Benchmark for LaBi2O4Cl (P21/c)

Band gap. In the lab it is 2.79 eV (powder, optical absorption edge). Calculations give 3.46 eV with DFT-HSE06, 3.94 eV with DD-r2SCANH with spin-orbit coupling and 2.86 eV with DFT-r2SCAN.